According to r2SCAN+U, Ge2MoO6 (Pbcn) has a net magnetic moment μ of 0.0 μB/atom. According to r2SCAN+D4, AlTiTe3Cl (P-3m1) has a net magnetic moment μ of 0.0 μB/atom. At the HSE06+D3 level, Cu2S (P63/mmc) shows a net magnetic moment μ of 0.0 μB/atom. At the r²SCAN level, CaAlRhO4 (Pnma) shows a net magnetic moment μ of 0.0 μB/atom. At the r²SCAN level, RbAuO2 (Cmcm) shows a net magnetic moment μ of 0.0 μB/atom. According to HSE, Ba5MgSc2Mo2O15 (Immm) has a net magnetic moment μ of 0.0 μB/atom. At the r²SCAN level, Ta36CdSi17C18 (P-6m2) shows a net magnetic moment μ of 0.0 μB/atom. According to r2SCAN+U, ZnMnTeO6 (P42nm) has a net magnetic moment μ of 0.3 μB/atom. At the r²SCAN level, Ag4TeS5 (I4/m) shows a net magnetic moment μ of 0.0 μB/atom. According to r²SCAN, HfZr2C2 (C2/c) has a net magnetic moment μ of 0.0 μB/atom. According to r²SCAN, YbSiN2 (I-42d) has a net magnetic moment μ of 0.0 μB/atom. At the r2SCAN+rVV10 level, Ba2RuN4 (Pnma) shows a net magnetic moment μ of 0.0 μB/atom. At the r2SCAN+rVV10 level, Mg2HfO4 (P4122) shows a net magnetic moment μ of 0.0 μB/atom. According to r²SCAN, Cs6RbSiAs7S15 (P1) has a net magnetic moment μ of 0.0 μB/atom. According to optB86b-vdW, TiS2 (P63/mmc) has a net magnetic moment μ of 0.0 μB/atom. According to r²SCAN, Tl4Ca8FeTiTa10O39 (P1) (remark: the magnetic order is undecided) has a net magnetic moment μ of 0.1 μB/atom. At the r²SCAN level, Gd2C (P-3m1) shows a net magnetic moment μ of 5.3 μB/atom. In the lab, Gd2C (anti-CdCl2-type layered rhombohedral, R-3m) shows a saturation moment per atom of 5.2 μB (single crystal, 2 K, vibrating sample magnetometry). According to r²SCAN, Ba6Y6RhPd24Zn8 (Pm-3m) has a net magnetic moment μ of 0.0 μB/atom. At the r2SCAN+rVV10 level, Sr2CaSn2O7 (Cmc21) shows a net magnetic moment μ of 0.0 μB/atom. At the HSE level, LiBi3SiO7 (P63) shows a net magnetic moment μ of 0.0 μB/atom. According to r2SCAN+rVV10, Mg3AsN (P63/mmc) has a net magnetic moment μ of 0.0 μB/atom. According to HSEsol, MgSi4C4O (R3m) has a net magnetic moment μ of 0.0 μB/atom. At the r²SCAN level, OsAsP (P21/c) shows a net magnetic moment μ of 0.0 μB/atom. At the r2SCAN+rVV10 level, Al2TeSe2 (I41md) shows a net magnetic moment μ of 0.0 μB/atom.